Simulation summary

When FeMoPBi in Pm (keeping the FeMoPSb lattice) is calculated with GGA-PBE, the calculated energy band gap is 0.0 eV.
When PbSnBa₂O₆ in Fm3̄m (-1% (001) biaxial strain) is calculated with PET-MAD-S 1.6+D3(BJ) (machine-learned potential), the lowest zone-centre optic mode frequency (negative when imaginary) is -101.1 cm⁻¹.
We ran r²SCAN on MoTi₃N₂ in Imm2 (-3% biaxial strain in (001), no Poisson relaxation) and found that its DOS within ~0.2 eV of EF is 0.584 states/eV per atom.
When Co2Pt2GeSi3 in Pm is calculated with GGA-PBE, the DOS within ~0.2 eV of EF is 0.229 states/eV per atom.
We ran rev-vdW-DF2 on Ge₄OS₃ in Pm ([010] axis strained uniaxially by -2.4%) and found that its longest Ge–neighbour distance in the first coordination sphere is 2.542 Å and its mean transverse strain ε_trans is 1.212 %.
When Ag₄OI₂ in I4/mmm is calculated with GGA-PBE (remark: doubtful), the DOS within ~0.2 eV of EF is 0.039 states/eV per atom.
We ran GGA-PBEsol on platinum silicide (PtSi) in P2₁3 and found that its lowest zone-centre optic mode frequency (negative when imaginary) is 56.40 cm⁻¹.
We ran GGA-PBEsol on Al₂In₂P₃Sb in Pm and found that its Debye temperature derived from elastic moduli is 312.2 K.
When Co₆MoAl in P6̄m2 is calculated with GGA-PBE, the a is 5.080 Å, the lattice constant c is 4.099 Å, the density is 8.638 g cm⁻³, the average nearest-neighbor distance is 2.495 Å, the d_min(Mo–first shell) is 2.540 Å and the longest Mo–neighbour distance in the first coordination sphere is 2.547 Å.
We ran GGA-PBEsol on VSmO₃ in Pm3̄m and found that its density is 7.548 g cm⁻³, its average nearest-neighbor distance is 2.057 Å, its a is 3.799 Å and its Sm-site bond length averaged over the 12 nearest neighbours is 2.687 Å. Experiment gives it a = 3.89 Å (diffraction). Experiment gives VSmO3 (perovskite, Pnma) a density of 7.03 g/cm³ (from unit-cell volume).
We ran SevenNet-l3i5 (machine-learned potential) on ZnCdO₂ in P3m1 (remark: without LO-TO splitting) and found that its maximum zone-center phonon frequency (no LO-TO splitting) is 524 cm⁻¹.
When anatase-type tin dioxide is calculated with PBE+D3, the mean atomic volume is 14 Å³ per atom. Experiment gives SnO2 (P42/mnm) a volume of 11.92 Å³/atom (diffraction).
When Cu₄Ni₃ in C2/m is calculated with PET-OMat-S (machine-learned potential), the lowest zone-centre optic mode frequency (negative when imaginary) is 119.9 cm⁻¹.
When BiRbO₂ in R3̄m is calculated with GGA-PBEsol, the calculated energy band gap is 0.7 eV.
We ran PBE0@PBE on a 2D sheet of MoW₂S₃Se₃ (under an in-plane biaxial strain of +2%) (remark: doubtful) and found that its EA is 3.4 eV.
When titanium orthosilicate (TiSiO₄) in Cmmm is calculated with rigid-ion Morse (force field), the VRH shear modulus G is 128.8 GPa, the polycrystalline Young's modulus (Hill) is 332.9 GPa, the Poisson's ratio (Hill) is 0.293, the longitudinal sound velocity vl (polycrystalline) is 10.31 km/s, the transverse elastic wave velocity in the polycrystal is 5.581 km/s and the Debye temperature derived from elastic moduli is 879.5 K.